Computed values

Compound, Space group, Case, expt., Functional, Volume [A^3/atom]
Cr2PoTe2, #2, -, -, r2SCAN, 26.6
chromium(IV) oxide, #60, -, CrO2 (P42/mnm): volume = 9.50 Å³/atom (diffraction), r2SCAN+U, 9.4
LaGa3O6, #137, no spin, -, r2SCAN+U, 10.9
Sr2WO4S, P-1, -, -, r2SCAN, 18.2
CoNi3, #51, -, -, r2SCAN, 10.6
triberyllium diphosphide, #142, -, -, r2SCAN, 13.2
Rh4Zn3Si, #166, -, -, r2SCAN, 13.0
CoGaGe, R-3m, -, -, r2SCAN, 14.6
Ca4NiO5, #44, -, -, r2SCAN+U, 13.0
BaAgTe2, #15, -, -, r2SCAN, 32.3
stannite CuZn2InS4, I-42m, -, -, r2SCAN, 20.4
Ag3CuTeS, #212, -, -, HSE06+D3, 19.8
Li16Ba3Te11, #166, -, -, r2SCAN+rVV10, 27.1
Ba2Ca2Sb2O, #139, -, -, r2SCAN, 30.5
InCrO3, #148, -, -, r2SCAN+U, 11.2
Ti4Mn2O, #227, -, -, r2SCAN, 13.4
MnFeVO5, #62, -, -, r2SCAN+U, 13.1
TiVAl4, #109, -, -, r2SCAN, 15.0
Li3Mn4CuP4, #49, -, -, r2SCAN, 15.8
Li2Pd2H, Cmce, -, -, PBEsol, 11.0
Os2HfGe, #225, -, -, r2SCAN+rVV10, 15.2
Zn3TeS2, #9, -, -, r2SCAN, 22.3
Ag3Sn6As, P2/m, -, -, r2SCAN, 28.1
ZnHf2O5, #63, -, -, r2SCAN, 13.4